| formula | space group | system | method | remark | result | experiment |
|---|---|---|---|---|---|---|
| tetragonal YScN2(1 1 0) surface | #123 | 4.7 Å film | PBE | - | ionization potential 2.84 eV | - |
| tetragonal Ga3Ta2 | #83 | - | PBEsol | - | density of states within about 0.2 eV of the Fermi level 0.476 states/eV per atom; shear modulus (Hill average) 55.42 GPa; Young's modulus (Hill average) 149.1 GPa; elastic constant C11 232.2 GPa; elastic constant C12 99.58 GPa; elastic constant C13 144.6 GPa | - |
| monoclinic SnSiGe4N8 | #6 | - | PBEsol | - | shear modulus (Hill average) 68.60 GPa; Young's modulus (Hill average) 176.8 GPa; highest zone-centre vibration of the computed cell 925.0 cm⁻¹; energy of mixing from SnGe2N4 and SiGe2N4 in the P21/m structure 44.31 meV/atom; Poisson's ratio (Hill average) 0.289; Vickers hardness (empirical estimate) 10.36 GPa | - |
| rhombohedral AlSc | #166 | - | PET-OMat-S (machine-learned potential) | - | volume 19.3 Å³/atom | - |
| monoclinic GeSi2N4 | #11 | - | PET-OMat-S (machine-learned potential) | - | volume 11.3 Å³/atom | - |
| Cr2Tl | I4/mmm | neutral Tl-on-Cr antisite, 27-atom cell, Tl-rich | PBEsol | - | formation energy 3.41 eV | - |
| Ga5Al3Te4Se2S2 | - | isolated sheet | PBE+D3 | doubtful | ionization potential 5.64 eV | - |
| AlB2-type tantalum diboride | #191 | under +0.75% of biaxial strain in the (0001) plane | PBE | - | lattice constant a 3.121 Å; lattice constant c 3.305 Å | unstrained TaB2 (hexagonal, P6/mmm): a = 3.078 Å |
| trigonal BAlAsSb(11-20) surface | #156 | 3.8 Å film | LDA | doubtful: it includes the strain energy of another functional's geometry | surface energy 0.28 J/m2 | - |
| monoclinic Al2In2PAs3(0 1 0) surface | #8 | 4.1 Å film | LDA | - | electron affinity 3.93 eV | - |
| tetragonal SnSi3 | #115 | indium substituting for tin (InSn), 1 in 8 | PBE | - | lattice constant a 4.049 Å; lattice constant c 5.820 Å; mean distance from the doped site to its 4 nearest neighbours 2.572 Å; change in volume per atom -0.064 % | - |
| scheelite-type lead(II) tungstate(0 0 1) surface | - | 12.2 Å film | HSE06@PBE | - | calculated smallest direct gap 4.663 eV | bulk PbWO4 (I41/a): optical gap 4.3 eV (exciton peak from polarized reflectivity) |
| alpha-scandium(10-11) surface | - | 5.0 Å film | r²SCAN | - | work function 3.35 eV | Sc (P63/mmc): work function 3.5 eV |
| rhombohedral Al2PAs | #160 | - | PBE | without LO-TO splitting | highest zone-center phonon 409 cm-1 | - |
| cubic PbSn3Se4 | #221 | neutral vacant selenium site (VSe) (next to 6 Sn), 32-atom cell, from the pure elements | LDA | doubtful: it includes the strain energy of another functional's geometry | formation energy 2.35 eV | - |
| tetragonal Mg3SeTe2 | #119 | neutral vacant magnesium site (VMg) (next to 4 Te), 30-atom cell | HSE06@PBE | - | calculated widest gap near the Fermi level 2.014 eV; calculated gap between filled and empty levels 0.658 eV; net spin moment of the cell 2 μB; largest spin moment on one atom 0.166 μB | - |